| compound | space group | case | theory | remark | cell volume per atom [Å³/atom] | lab value |
|---|---|---|---|---|---|---|
| cubic lanthanum dihydride | - | - | DFT-LDA | - | 14 | volume = 15.09 Å³/atom (diffraction) |
| TiWRuAg | P4mm, no. 99 | - | MACE-MPA-0 (machine-learned potential) | doubtful: it relaxed to a cell whose proportions differ from the given one's by over 8% | 16 | - |
| GaAlSb2 | P-4m2 | - | GGA-PBEsol | - | 29 | - |
| TiNbC2 | P4/mmm, no. 123 | - | GGA-PBE | - | 11 | - |
| YScGaN3 | P3m1, no. 156 | - | PET-MAD-S 1.6 (machine-learned potential) | - | 12 | - |
| GaAlN2 | P3m1, no. 156 | -2.4% equibiaxial strain in (0001) | RPBE | - | 11 | - |
| cristobalite-type boron orthophosphate | I-4, no. 82 | +0.5% equibiaxial strain in (001) | DFT-LDA | - | 10 | unstrained BPO4 (I-4): volume = 10.38 Å³/atom (diffraction) |
| 2H-stannic sulfide | P-3m1, no. 164 | -1.5% [1-100] uniaxial strain | SevenNet-l3i5+D3(BJ) (machine-learned potential) | - | 22 | - |
| OsSe2 (osmium diselenide) | P42/mnm, no. 136 | - | optB88-vdW | - | 21 | OsSe2 (Pa-3): volume = 17.52 Å³/atom (diffraction) |
| MgZn2S2Te | P3m1, no. 156 | - | GGA-PBEsol | - | 23 | - |
| BeCdZnTe3 | P3m1, no. 156 | - | GGA-PBEsol | - | 28 | - |
| Ru2Pt | P-3m1, no. 164 | - | GGA-PBE | - | 14 | - |